Computed values

SevenNet-l3i5 (machine-learned potential) gives LuNiSiN (P4/nmm) a volume of 13.7 A^3/atom.
DFT (PBEsol) predicts that CuMoTiZr (F4̄3m, no. 216) has a volume of 16.0 A^3/atom.
DFT (LDA) gives MoOBr2Cl2 (P1) a volume of 21.6 A^3/atom.
hybrid DFT (HSE06) predicts that AlB2-type ScB₂ (+3% uniaxial strain parallel to [0001]) has a volume of 10.2 A^3/atom. As measured, unstrained ScB2 (P6/mmm) has a volume of 10.08 Å³/atom (diffraction).
DFT (PBEsol) gives CsNaMoCl6 (P312) (-1.2% biaxial strain in the (0001) plane) a volume of 32.9 A^3/atom.
r2SCAN+SOC predicts that Zn₃Ru₆TaZr₂ (Cmmm, no. 65) has a volume of 15.0 A^3/atom.
hybrid DFT (HSE06) predicts that Sr2NF (Fd-3m) has a volume of 18.9 A^3/atom.
PET-OMAD-S+D3(BJ) (machine-learned potential) predicts that Zn₄BeS₅ (I4̄m2, no. 119) ((001) in-plane biaxial strain of -1.2%) has a volume of 17.5 A^3/atom.
OFR2 predicts that ZrGe₂O₆ (Cm, no. 8) has a volume of 11.0 A^3/atom.
rVV10 predicts that Br (P2₁/c, no. 14) has a volume of 31.4 A^3/atom. As measured, Br (Cmce) has a volume of 31.89 Å³/atom (5 K, diffraction).
HSE12 predicts that Pd₂Pt (P3̄m1, no. 164) has a volume of 14.9 A^3/atom.
optB88-vdW predicts that In₂ScNaCl₆ (R3, no. 146) (remark: doubtful) has a volume of 26.4 A^3/atom.
AM05 gives HgCd₄S₂Se₃ (R3m, no. 160) a volume of 27.4 A^3/atom.
MACE-MPA-0 (machine-learned potential) predicts that Mg5S2Te3 (I-4m2) has a volume of 29.7 A^3/atom.
rigid-ion Morse (force field) gives ZnMg₂O₃ (Immm, no. 71) (-0.8% uniaxial strain parallel to [001]) a volume of 9.3 A^3/atom.
hybrid DFT (HSE06) gives Na3As-type K3As (P63/mmc) a volume of 37.6 A^3/atom. Measurements on it find a volume of 36.99 Å³/atom (diffraction).